Simulation summary

Hf2N5NbTi2 (Imm2) / DFT-PBEsol / V/N 10 Å³/atom
Al6As2PSb3 (Cm) / DFT-PBEsol / V/N 26 Å³/atom
α-GeS / DFT (LDA) / V/N 19 Å³/atom; vs measured: volume = 20.48 Å³/atom (diffraction)
Cu (Fm-3m) / DFT-PBE / V/N 12 Å³/atom; vs measured: volume = 11.83 Å³/atom (diffraction)
As2S2Sb2SeTe3 (P-1) / PET-OMat-S+D3(BJ) (machine-learned potential) / V/N 26 Å³/atom
TiSiO4 (C2/m) / DFT-r2SCAN / V/N 10 Å³/atom
ilmenite-type LiNbO3 (R-3) / MACE-MPA-0+D3(BJ) (machine-learned potential) / V/N 11 Å³/atom; vs measured: volume = 11.26 Å³/atom (diffraction)
Pb2Si4C5Ge (Cm) / PET-OMAD-S (machine-learned potential) (remark: doubtful: the cells may differ in a second way, such as a distortion that only some of them made, so their differences needn't come from the stated change) / V/N 17 Å³/atom
L10 GaMn / SevenNet-0 (machine-learned potential) / V/N 13 Å³/atom
Hf2S6V (C2/m) / PBE+D3(BJ) / V/N 20 Å³/atom
SSeW (Cm) / PET-OMat-S+D3(BJ) (machine-learned potential) / V/N 19 Å³/atom
As3Ga6NP2 (Cm) / PET-MAD-S 1.6 (machine-learned potential) / V/N 20 Å³/atom
rock-salt AlAs (Fm-3m) / GFN1-xTB (tight binding) / V/N 17 Å³/atom; vs measured: AlAs (F-43m): volume = 22.67 Å³/atom (diffraction)
Sn2SiGeO8 (Immm) / rigid-ion Morse (force field) / V/N 10 Å³/atom
Fe (Fm-3m) / DFT-r2SCAN (remark: doubtful) / V/N 10 Å³/atom; vs measured: Fe (Im-3m): volume = 11.64 Å³/atom (10 K, diffraction)
Co2Cu2Ni (Immm) / MACE-MPA-0 (machine-learned potential) / V/N 11 Å³/atom